InGa3Al2N6 (space group Cm), -1% biaxial strain in the (001) plane by PET-OMAD-S (machine-learned potential) => volume 12 Å³ per atom
hafnium zirconium niobium oxide (HfZr2Nb2O10) (space group #166), under biaxial strain of +2% in the (0001) plane by SevenNet-0 (machine-learned potential) => energy relative to the unstrained cell 6.384 meV/atom, mean in-plane stress, positive in tension 4.608 GPa
VHfS2Se2, sheet, +1% biaxial strain in its plane by MACE-MPA-0 (machine-learned potential) => energy relative to the unstrained cell 1.616 meV/atom, mean in-plane stress, positive in tension 0.709 N/m
Ge2MoCrTe6, two-dimensional structure, uniaxial strain of +2% in the sheet plane, transverse to the shortest primitive vector, no Poisson relaxation by HSE06 hybrid DFT => magnetic moment 0.6 μB per atom
orthorhombic tridymite (SiO2) (space group #20) by PBE+D3(BJ) => calculated smallest direct gap 5.657 eV; vs measured: SiO2 (P42/mnm): optical gap 8.75 eV (single crystal, 290 K, optical absorption threshold)
potassium sodium lithium selenide (KNaLi2Se2) (space group #99) by PBE+D3(BJ) => static dielectric constant 10
PtHgSeTe (space group #123) by r2SCAN meta-GGA => formation energy 0.0 eV per atom
rubidium platinum sulfide (Rb2PtS2) (space group #71), uniaxial strain ∥ [100]: -2.4% by DFT (PBE) => lattice constant a 3.598 Å, lattice constant b 7.447 Å, lattice constant c 10.05 Å, density 5.306 g/cm³, mean distance to the nearest neighbour 2.795 Å, shortest distance from Rb to its first shell of neighbours 3.425 Å; vs measured: Rb2PtS2 (Immm): a = 3.64, b = 7.33, c = 9.87 Å (diffraction, on the paper's own axes)
zirconium niobium nitride (ZrNbN2) (space group #187), under biaxial strain of +3% in the (0001) plane by DFT (PBE) => volume 12 Å³ per atom
ordered MoS1.5Se0.5 (space group #12) by PET-MAD-S 1.6+D3(BJ) (machine-learned potential) => volume 19 Å³ per atom
tantalum vanadium oxide (TaVO5) (space group #62), under biaxial strain of -2.4% in the (001) plane by PET-OMat-S+D3(BJ) (machine-learned potential) => energy relative to the unstrained cell 9.425 meV/atom, mean in-plane stress, positive in tension -3.735 GPa
EuCuP (space group P63/mmc) by DFT-LDA (remark: doubtful) => density of states within about 0.2 eV of the Fermi level 1.022 states/eV per atom, spin polarisation near the Fermi level 84.71 %
Nb2AlNi intermetallic (space group #25), P = 8 GPa by r²SCAN+rVV10 => density of states at the Fermi level 0.869 states/eV per atom, mean Fermi velocity 2.775 10⁵ m/s
ordered In0.5Ga0.5N (space group #156) by PET-OMAD-S (machine-learned potential) => bulk modulus 150 GPa
ordered ZnSe0.8Te0.2 (space group #119), under biaxial strain of -2% in the (100) plane by PBE+D3(BJ) => calculated smallest direct gap 0.990 eV
In4Ga4As7Sb (space group Amm2), -2.4% uniaxial strain along [100] by DFT (PBEsol) => lattice constant a 4.096 Å, lattice constant b 8.385 Å, lattice constant c 24.05 Å, density 5.566 g/cm³, mean distance to the nearest neighbour 2.516 Å, shortest distance from Ga to its first shell of neighbours 2.469 Å
yttrium scandium indium nitride (Y2ScInN4) (space group #160), under biaxial strain of -3% in the (0001) plane by DFT-LDA => calculated smallest direct gap 1.151 eV
Fe6Co5Ni intermetallic (space group #65), under biaxial strain of +1% in the (001) plane by DFT (PBEsol) => volume 11 Å³ per atom
ordered PtGe0.5Si0.5 (space group #31) by DFT (PBEsol) => density of states within about 0.2 eV of the Fermi level 0.240 states/eV per atom
CoAg intermetallic (space group #187), (10-10)-layered antiferromagnetic order by revPBE => volume 15 Å³ per atom
HfZrTi2Ge4Si4 (space group #5), uniaxial strain ∥ [100]: -1.2% by CHGNet 0.3.0 (machine-learned potential) => volume 16 Å³ per atom
hafnium cobalt nickel silicide (Hf2CoNi3Si4) (space group #21) by DFT (PBE) => density of states within about 0.2 eV of the Fermi level 0.522 states/eV per atom, spin polarisation near the Fermi level 1.42 %, largest spin moment on one atom 0.583 μB
Mg2SiGeN4 (space group #7), +1.5% biaxial (010) strain at constant perpendicular cell length by PBE+D3 => calculated smallest direct gap 3.289 eV
iron cobalt boride (Fe7CoB4) (space group #38), P = 2.5 GPa by DFT (PBE) => magnetic moment 1.1 μB per atom